Simulation summary

Formula & Symmetry & Case & Theory & Remark & Result & observed \\
\hline
S5 Se5 Sn2 Ti3 & #156 & at 8 GPa & DFT-LDA & - & density of states within about 0.4 eV of the Fermi energy 0.288 states/eV per atom & - \\
Y4Co4InGa & C2/m & - & DFT (r2SCAN) & - & density of states within about 0.4 eV of the Fermi energy 0.786 states/eV per atom; spin polarisation near the Fermi level -30.82 %; maximum phonon frequency at Γ (simulation cell) 230.8 cm⁻¹; highest spin magnetic moment among all atomic sites 1.375 μB; E$_{mix}$ (ref. Y$_2$Co$_2$Ga and Y$_2$Co$_2$In, both Immm) -9.428 meV/atom & - \\
C2 V1 W1 & #157 & on the lattice of WTiC2 & DFT (PBEsol) & - & density of states within about 0.4 eV of the Fermi energy 0.387 states/eV per atom & - \\
L12 TiNi$_3$ & - & - & HISS & - & density of states within about 0.4 eV of the Fermi energy 0.397 states/eV per atom & - \\
Al3 Ge3 Ni4 Ru2 & #139 & - & SOGGA & - & density of states within about 0.4 eV of the Fermi energy 0.429 states/eV per atom & - \\
Ge1 Si7 Ta4 & #25 & on the lattice of W4GeSi7 & DFT-LDA & - & density of states within about 0.4 eV of the Fermi energy 0.280 states/eV per atom & - \\
Nb3VSe2 & P4mm & - & HSE06+D3(BJ) & - & density of states within about 0.4 eV of the Fermi energy 0.419 states/eV per atom & - \\
Ga2 O3 Sc1 Zr6 & #12 & - & r2SCAN+D3(BJ)-ATM & - & density of states within about 0.4 eV of the Fermi energy 0.647 states/eV per atom & - \\
Ti2HfIn & Cmmm & - & hybrid DFT (HSE06) & - & density of states within about 0.4 eV of the Fermi energy 0.767 states/eV per atom; maximum phonon frequency at Γ (simulation cell) 263.6 cm⁻¹ & - \\
Sn4PbGeSi2 & I-4 & - & DFT-LDA & - & density of states within about 0.4 eV of the Fermi energy 0.053 states/eV per atom; Hill-averaged shear modulus G$_H$ 35.51 GPa; VRH-averaged elastic modulus E 87.73 GPa; maximum phonon frequency at Γ (simulation cell) 348.0 cm⁻¹; E$_{mix}$ (ref. Sn$_2$GeSi and Sn$_2$PbSi, both I$\bar{4}$2d) 10.60 meV/atom; isotropic Poisson ratio (VRH) 0.235 & - \\
N6 Nb4 V1 Zr1 & #146 & - & vdW-DF2 & - & density of states within about 0.4 eV of the Fermi energy 0.362 states/eV per atom & - \\
Mo1 Te8 Ti1 W2 & #25 & - & HSE03 & - & density of states within about 0.4 eV of the Fermi energy 0.336 states/eV per atom & - \\
Ag2 Co1 Rh1 Te8 & #12 & - & DFT (r2SCAN) & - & density of states within about 0.4 eV of the Fermi energy 0.364 states/eV per atom; maximum phonon frequency at Γ (simulation cell) 237.1 cm⁻¹; E$_{mix}$ (ref. RhAgTe$_4$ and CoAgTe$_4$, both P2/m) -1.019 meV/atom & - \\
Ag1 Ba1 Cu1 & #38 & - & hybrid DFT (HSE06) & - & density of states within about 0.4 eV of the Fermi energy 0.374 states/eV per atom; E$_{mix}$ (ref. BaAg$_2$ and BaCu$_2$, both P6/mmm) 7.715 meV/atom & - \\
Bi5 Ga2 Sb1 Sn2 Zn2 & #5 & - & hybrid DFT (HSE06) & - & density of states within about 0.4 eV of the Fermi energy 0.102 states/eV per atom; E$_{mix}$ (ref. ZnGaSnSb$_3$ and ZnGaSnBi$_3$, both Imm2) -1.821 meV/atom & - \\
Ba4Zn3AgGe4 & I-42m & - & optB88-vdW & - & density of states within about 0.4 eV of the Fermi energy 0.358 states/eV per atom & - \\
Fe$_2$AlB$_2$ MAB phase & - & - & DFT-LDA & - & density of states within about 0.4 eV of the Fermi energy 0.430 states/eV per atom; spin polarisation near the Fermi level -12.76 %; highest spin magnetic moment among all atomic sites 1.419 μB & ordered moment = 1.4 μB (orthorhombic AlFe2B2 type, for Fe, neutron powder diffraction) \\
Y6NiPdAg4 & C2/m & - & r2SCAN+rVV10 & - & density of states within about 0.4 eV of the Fermi energy 0.647 states/eV per atom; E$_{mix}$ (ref. Y$_3$PdAg$_2$ and Y$_3$NiAg$_2$, both P$\bar{3}$m1) -1.057 meV/atom & - \\
ReOs & Pmma & - & LAK & - & density of states within about 0.4 eV of the Fermi energy 0.615 states/eV per atom & - \\
Pt4 W1 & #87 & - & hybrid DFT (HSE06) & - & density of states within about 0.4 eV of the Fermi energy 0.588 states/eV per atom; maximum phonon frequency at Γ (simulation cell) 181.6 cm⁻¹ & - \\
C3 Ge1 Mo1 Ti1 & #156 & - & DFT-LDA & - & density of states within about 0.4 eV of the Fermi energy 0.193 states/eV per atom & - \\
Al1 C4 Si1 Ti6 & #187 & - & vdW-DF2 & - & density of states within about 0.4 eV of the Fermi energy 0.359 states/eV per atom & - \\
Au4 Nb1 V3 & #139 & - & DFT (PBEsol) & doubtful & density of states within about 0.4 eV of the Fermi energy 1.052 states/eV per atom; spin polarisation near the Fermi level 6.11 %; Hill-averaged shear modulus G$_H$ 64.71 GPa; VRH-averaged elastic modulus E 172.9 GPa; maximum phonon frequency at Γ (simulation cell) 222.1 cm⁻¹; highest spin magnetic moment among all atomic sites 1.355 μB & - \\
Mn3 Si1 & #123 & - & DFT-LDA & - & density of states within about 0.4 eV of the Fermi energy 1.245 states/eV per atom & - \\